DFT results

PBE+D3 predicts that an ultrathin sheet of 4H-tin disulfide (layer count 3) has a calculated band gap of 1.3 eV. As measured, bulk SnS2 (4-layer polytype, P63mc) has a band gap of 2.22 eV (optical absorption).
rev-vdW-DF2 predicts that the ordered Sn0.5Ge0.5Se0.5Te0.5(11-20) surface (R3m) (4.2 Å thick film) has a calculated band gap of 1.0 eV.
DFT (PBE) gives ordered Hf0.5Ti0.5O2 (P2_1/m) a calculated band gap of 2.9 eV. Experimentally, Hf0.5Ti0.5O2 (orthorhombic, Pbcn) has an optical gap of 3.42 eV (film, annealed, indirect allowed transition, XPS Hf:Ti 0.38:0.62, optical absorption).
DFT (PBEsol) gives GeHfN8Si2Sn2 (Pm) a calculated band gap of 1.4 eV.
HSE06 hybrid DFT predicts that the alpha-cadmium sulfate(100) surface (Pmn2_1) (6.6 Å thick film) has a calculated band gap of 4.7 eV.
HSE06@PBE predicts that the (100) surface of SiGe5 (I-4m2) (8.0 Å film, hydrogen-capped) has a calculated band gap of 1.8 eV.
r2SCAN meta-GGA predicts that α-sodium aluminate (R-3m) has a calculated band gap of 5.9 eV.
WC gives the CSi5(100) surface (Imm2) (5.3 Å thick film) a calculated band gap of 0.0 eV.